{"compound": "double perovskite Ba2NiMoO6", "system": "(111) surface", "method": "r²SCAN", "cation-site CO adsorption energy [eV]": -0.88}
{"compound": "calcium titanium niobium nitride (Ca32Ti7NbN32)", "space_group": "P1", "system": "element: H", "method": "r2SCANh", "average binding energy of interstitial H [eV]": 1.40, "volume expansion upon H insertion [%]": 0.0, "moles of H atoms taken up per mole of host formula units": 1, "calculated band gap after filling with hydrogen [eV]": 2.60}
{"compound": "lithium hafnium nitride (LiHf2N3)", "space_group": "Immm", "system": "(010) surface", "method": "r²SCAN", "IP [eV]": 4.28}
{"compound": "BaSrRuO4", "space_group": "I4mm", "method": "r²SCAN", "bulk modulus [GPa]": 132}
{"compound": "yttrium indium telluride (YInTe2)", "space_group": "R-3m", "method": "HSEsol", "calculated smallest valence-to-conduction band separation at the same k-point [eV]": 1.18, "ρ_calc [g cm⁻³]": 5.83, "energy above the convex hull of competing phases [meV per atom]": 23}
{"compound": "Cd2SnGeP4", "space_group": "I-4", "system": "(121) surface", "method": "r²SCAN", "surface energy γ [J/m^2]": 0.76}
{"compound": "orthorhombic scandium tungstate", "method": "HSE", "enthalpy of formation [eV per atom]": -2.67, "lab value": "formation enthalpy -2.839 eV/atom"}
{"compound": "calcium hafnium oxide (Ca3Hf2O7)", "space_group": "Ccce", "method": "HSE", "calculated smallest valence-to-conduction band separation at the same k-point [eV]": 5.64}
{"compound": "zirconium antimonide (Zr3Sb)", "space_group": "I-4", "method": "r2SCAN+rVV10", "mean atomic volume [Å3/atom]": 23.0}
{"compound": "Sc6Bi5Te", "space_group": "C2/m", "method": "r2SCAN+rVV10", "G [GPa]": 39, "elastic modulus (E) [GPa]": 99}
{"compound": "BiSc3Te2", "space_group": "Immm", "method": "r2SCAN+rVV10", "G [GPa]": 37, "elastic modulus (E) [GPa]": 93}
{"compound": "CrTiVTe4", "space_group": "Cm", "method": "r²SCAN", "magnetic moment per atom [μB per atom]": 1.00}
{"compound": "BaGa2SiS6", "space_group": "P1", "method": "HSE06+D3", "calculated smallest valence-to-conduction band separation at the same k-point [eV]": 3.79, "calculated band gap with SOC [eV]": 3.64, "ρ_calc [g cm⁻³]": 3.77, "energy above the convex hull of competing phases [meV per atom]": -22, "lab value": "BaGa2SiS6 (alloy, R3): band gap 3.75 eV; BaGa2SiS6 (trigonal, R3): band gap 3.75 eV, density 3.622 g/cm³ (calculated from lattice parameters, X-ray)"}
{"compound": "neodymium niobium silicide (Nd2Nb3Si4)", "space_group": "P2_1/c", "system": "(110) surface", "method": "r²SCAN", "workfunction [eV]": 2.56}
{"compound": "lanthanum iron germanide (LaFeGe3)", "space_group": "I4mm", "method": "r²SCAN", "enthalpy of formation [eV per atom]": -0.45}
{"compound": "Cu2GaAlTe4", "space_group": "I-4", "method": "an optimally tuned hybrid with spin-orbit coupling", "calculated E_gap [eV]": 1.58, "lab value": "Cu2GaAlTe4 (alloy, I-42d): band gap 1.45 eV (nanostructure)"}
{"compound": "bismuth tungsten oxide (Bi17W3O34)", "space_group": "P1", "method": "r²SCAN", "remark": "the magnetic order is undecided", "magnetic moment per atom [μB per atom]": 0.02}
{"compound": "sodium aluminum molybdate", "space_group": "C2/c", "method": "r2SCAN+rVV10, averaged at 300 K", "direction-averaged hole mass [m₀]": 6.61}
{"compound": "yttrium platinum silicide (YPt2Si2)", "space_group": "P4/nmm", "method": "r²SCAN", "enthalpy of formation [eV per atom]": -1.17}
{"compound": "calcium manganese carbide (CaMnC)", "space_group": "P4/nmm", "system": "(001) surface", "method": "RPBE", "adsorption energy of intact N2 (RPBE) [eV]": -0.50}
{"compound": "AgIn3P2Se2", "space_group": "P-4m2", "method": "HSE", "calculated E_gap [eV]": 0.94}
{"compound": "calcium beryllium phosphide (CaBe2P2)", "space_group": "P-3m1", "method": "HSE", "calculated smallest valence-to-conduction band separation at the same k-point [eV]": 2.18, "ρ_calc [g cm⁻³]": 2.50, "energy above the convex hull of competing phases [meV per atom]": -118}
{"compound": "Ta9VO25", "space_group": "I-4", "system": "Rh on V's site", "method": "the study of a defect (r2SCAN, against HSE06's band edges)", "mid-gap defect formation energy in the most favourable chemical-potential limit [eV]": 2.93}
{"compound": "Ag5Ga2", "space_group": "C2/c", "system": "pH: 14", "method": "r²SCAN", "potential for electrochemical adsorption of OH at the r²SCAN level [V]": 0.05, "electrosorption valency of OH (r2SCAN)": -1.2}
{"compound": "BeCdSi2P4", "space_group": "C2", "system": "spin-restricted", "method": "HSE", "calculated E_gap [eV]": 2.04}
{"compound": "NaCa7(O2)8", "space_group": "P1", "system": "(011) surface", "method": "r²SCAN", "surface energy γ [J/m^2]": 0.66}
{"compound": "ScTi3C4", "space_group": "Pm-3m", "method": "r²SCAN", "mean atomic volume [Å3/atom]": 10.7}
{"compound": "Sr16AlRh7Ta8O48", "space_group": "I4/m", "method": "r2SCANh", "calculated E_gap [eV]": 2.60}
{"compound": "KSb2Se4", "space_group": "P-1", "system": "(001) surface", "method": "r2SCAN+rVV10", "surface energy γ [J/m^2]": 0.28}
{"compound": "RbRuS2", "space_group": "C2/c", "method": "r²SCAN", "enthalpy of formation [eV per atom]": -0.80}
{"compound": "NaAu4Cd2 intermetallic", "space_group": "I4/mmm", "method": "r²SCAN", "bulk modulus [GPa]": 87}
{"compound": "Li2GeTe3", "space_group": "Cmc2_1", "method": "r2SCAN+rVV10", "ρ_calc [g cm⁻³]": 4.31, "energy above the convex hull of competing phases [meV per atom]": 38, "cohesive energy [eV per atom]": 3.05}